Task: estimate the optB86b-vdW result for cubic Laves phase PrPt₂.
Answer: volume 20 Å³ per atom
When it is measured, the volume is 19.09 Å³/atom (diffraction).

Task: estimate the HSE06+D3 result for Sc3CrO6 (space group R-3).
Answer: volume 11 Å³ per atom

Q: What does MS2 give for MgCu2-type CaAl₂?
A: The volume is 21 Å³ per atom.
In experiments on it, the volume is 21.49 Å³/atom (diffraction).

Q: What does r²SCANh give for hexagonal NbSi₂?
A: The volume is 14 Å³ per atom.
Experimentally, it has a volume of 14.60 Å³/atom (diffraction).

Task: estimate the vdW-DF3-opt2 result for Nb₄AlC₃ MAX phase.
Answer: volume 13 Å³ per atom

Q: What does PBEsol give for Ba₂TiO₄ (space group P2₁/c, #14)?
A: The volume is 17 Å³ per atom.
In the lab, Ba2TiO4 (P21/c) shows a volume of 17.61 Å³/atom (diffraction).

Task: estimate the SCAN result for Heusler Rh₂MnSn (space group Fm3̄m, #225).
Answer: volume 15 Å³ per atom
In experiments on Rh2MnSn (Fm-3m), the volume is 15.27 Å³/atom (diffraction).

Q: What does vdW-DF3-opt2 give for SbAs (space group R3m, #160)?
A: The volume is 26 Å³ per atom.
As measured, SbAs (R-3m) has a volume of 25.35 Å³/atom (diffraction).

Q: What does BEEF-vdW give for CaMgSi (space group Pnma, #62)?
A: The volume is 23 Å³ per atom.
Measurements on it find a volume of 22.68 Å³/atom (100 K, diffraction).

Q: What does r2SCAN give for cubic Cs₂SnBr₆?
A: The volume is 37 Å³ per atom.

Q: What does revPBE+D3 give for LaNi₁₂B₆ (space group Cmc2₁, #36)?
A: The volume is 10 Å³ per atom.
Experiment gives LaNi12B6 (Cmc21) a volume of 10.37 Å³/atom (diffraction).

Task: estimate the RPBE result for NaAsSe2 (space group Pbca).
Answer: volume 31 Å³ per atom
Experiment gives it a volume of 26.13 Å³/atom (diffraction).

Q: What does revPBE+D3 give for β-FeB?
A: The volume is 8 Å³ per atom.
Experiment gives FeB (Pnma) a volume of 8.23 Å³/atom (300 K, diffraction).

Q: What does vdW-DF2 give for YAg2 (space group I4/mmm)?
A: The volume is 24 Å³ per atom.

Task: estimate the PBE result for bixbyite Lu₂O₃.
Answer: volume 14 Å³ per atom
Measurements on it find a volume of 14.04 Å³/atom (diffraction).

Q: What does AM05 give for CsTa₃O₆(SeO₃)₂ (space group P3̄m1, #164)?
A: The volume is 16 Å³ per atom.
In the lab, CsTa3O6(SeO3)2 (P-3m1) shows a volume of 15.47 Å³/atom (293 K, diffraction).

Task: estimate the B3LYP result for ThS (space group Fm-3m).
Answer: volume 24 Å³ per atom
In experiments on it, the volume is 22.80 Å³/atom (diffraction).

Q: What does r²SCANh give for BaCuTeF (space group P4/nmm, #129)?
A: The volume is 23 Å³ per atom.

Q: What does PBEsol give for alpha-Na₂MoO₄?
A: The volume is 13 Å³ per atom.
Experiment gives it a volume of 13.50 Å³/atom (298 K, diffraction).

Q: What does r²SCAN+D4 give for orthorhombic perovskite NaOsO₃?
A: The volume is 11 Å³ per atom.

Q: What does r²SCAN+rVV10 give for RbPSe6 (space group Pca21)?
A: The volume is 29 Å³ per atom.
Experiment gives it a volume of 28.92 Å³/atom (293 K, diffraction).

Task: estimate the r²SCAN-L result for Tl₄Nb₂S₁₁ (space group P1̄, #2).
Answer: volume 27 Å³ per atom
Measurements on Tl4Nb2S11 (P-1) find a volume of 25.44 Å³/atom (diffraction).

Q: What does r²SCAN+D3 give for hexagonal close-packed Os?
A: The volume is 14 Å³ per atom.
Experimentally, Os (P63/mmc) has a volume of 13.98 Å³/atom (diffraction).

Task: estimate the r²SCAN0 result for HgSO₄ (space group Pmn2₁, #31).
Answer: volume 13 Å³ per atom
Experiment gives it a volume of 12.59 Å³/atom (diffraction).